How well do first-principles methods describe C4H6N11NaO2 (C2/c)?

Volume
- calculated, r²SCAN+rVV10: 10.15 Å³/atom
- experiment: 10.73 Å³/atom (296 K, diffraction)